Computed values

cubic perovskite BaNbO3 [Pm-3m], (100) surface
functional: r2SCAN
remark: on the BaO side of (100), next to Ba and O
r2SCAN dissociative adsorption energy of H2 (adjacent fragments): 0.22 eV
transition-state energy E_TS for dissociative adsorption of H2 (r²SCAN): 0.23 eV

TiNbC2 [R-3m, No. 166], isolated Ag solute atom
functional: r2SCAN
Ag solution enthalpy: 4.52 eV
Ag solution enthalpy at saturation: 4.52 eV
Ag solute misfit volume ΔV: 14.2 Å3

La2Rh2Au [P4/mbm, No. 127]
functional: r2SCAN
ρ: 10.15 g/cm3
energy relative to the most stable decomposition products: 27 meV/atom
atomization energy per atom: 5.21 eV atom⁻¹
Fermi-level density of states: 0.62 per eV per atom

In7RhSe20 [P1]
functional: r²SCAN+rVV10
calculated bandgap: 1.0 eV

epsilon-Cu15Si4(1 0 0)
functional: r2SCAN
electron work function: 4.7 eV

CdZnSi2P4 [I-4, No. 82], Na_Zn
functional: r²SCAN, against HSE06's band edges
acceptor charge transition level referenced to the VBM: 0.27 eV
min(E_T − E_V, E_C − E_T) for the deepest defect level: 0.27 eV

MnIr2 [Cmcm, No. 63]
functional: r2SCAN
calculated bandgap: 0.0 eV

SrPt6B4 [P-3m1]
functional: r2SCAN
ρ: 12.49 g/cm3
energy relative to the most stable decomposition products: 35 meV/atom
atomization energy per atom: 6.00 eV atom⁻¹
Fermi-level density of states: 0.27 per eV per atom

RaTiO3 [R3m, No. 160]
functional: r²SCAN+rVV10
formation energy: -3.4 eV atom⁻¹

CuRhSnS4 [P4122]
functional: r²SCAN+rVV10
ρ: 5.32 g/cm3
energy relative to the most stable decomposition products: -86 meV/atom
atomization energy per atom: 4.30 eV atom⁻¹

Sr2Ni9Sn(1 1 1) [Cmmm, No. 65]
functional: r2SCAN
γ_surf: 1.4 J/m²

Fe6AlGe [R-3m, No. 166]
functional: r2SCAN
total magnetic moment per atom: 1.8 μ_B/atom

Tl2Cu2Hf3Se8 [C2/m]
functional: r2SCAN
volume per atom: 25 Å3/atom

HfSiSe [P4/nmm]
functional: r2SCAN
volume per atom: 19 Å3/atom
lab value: volume 18.27 Å³/atom (diffraction)

Ca8La(1 0 0) [I4/mmm, No. 139]
functional: r2SCAN
electron work function: 2.9 eV

Sc2InC MAX phase
functional: PBEsol
K_0: 90 GPa